DFT results

## NpTlO3 in P4/mbm, tetragonal
r²SCAN results
formation energy per atom: -2.55 eV atom⁻¹

## PdCs2Br4 in C2/m, monoclinic
HSE06 results
calculated smallest valence-to-conduction band separation at the same k-point: 2.89 eV

## Cu4NiY in P-6m2, hexagonal
r²SCAN results
net spin moment: 0.00 Bohr magnetons per atom

## Li2Mn3B2O7 in Cc, double counting: following, kelvin: 600
PBEsol+DMFT at 600 K, paramagnetic results
calculated energy gap of the paramagnetic state from dynamical mean-field theory: 4.7 eV
DMFT long-time local moment along one axis in the paramagnetic state, maximum over sites: 4.8 Bohr magnetons
largest instantaneous local magnetic moment along one axis from DMFT: 4.84 Bohr magnetons

## AuLi3O2 in Ibam, orthorhombic
r²SCAN results
crystallographic density D_x: 6.57 g cm⁻³
energy relative to the most stable decomposition products: 112 meV per atom
E_coh: 3.78 eV atom⁻¹

## Tc2VLiO6 in R3, rhombohedral
r²SCAN+U results
mean atomic volume: 10.3 A^3/atom

## WSnBaN4 in I-4, tetragonal
HSE06 results
net spin moment: 0.00 Bohr magnetons per atom

## SrCoTe2O6 in P21, monoclinic
r²SCAN+U results
net spin moment: 0.00 Bohr magnetons per atom

## RuPdCsF6 in Imma, orthorhombic
r²SCAN results
crystallographic density D_x: 4.90 g cm⁻³
energy relative to the most stable decomposition products: 102 meV per atom
E_coh: 3.85 eV atom⁻¹

## TaRbF6 in R-3, rhombohedral, start: r²SCAN
GW (G0W0 from r²SCAN) results
calculated bandgap energy: 11.11 eV

## NaMnSe2 in Pm
r²SCAN results
largest atomic magnetic moment: 4.09 Bohr magnetons
net magnetization: 0.00 T

## WTe2I in Pmmn, orthorhombic
r²SCAN+rVV10 results
mean atomic volume: 29.7 A^3/atom

## Mn2LaAsF4 in Pmmm, orthorhombic
r²SCAN+U results
mean atomic volume: 21.3 A^3/atom

## SiO2 in R32, rhombohedral
r²SCAN0 results
mean atomic volume: 15.8 A^3/atom
experimental value: SiO2 (P3221): volume = 12.56 Å³/atom (diffraction)

## FeNd2O5 in C2, monoclinic
r²SCAN+U results
formation energy per atom: -2.86 eV atom⁻¹

## TaAgCs2S4 in Fddd, orthorhombic
r²SCAN+rVV10 results
crystallographic density D_x: 4.46 g cm⁻³
energy relative to the most stable decomposition products: -13 meV per atom
E_coh: 4.43 eV atom⁻¹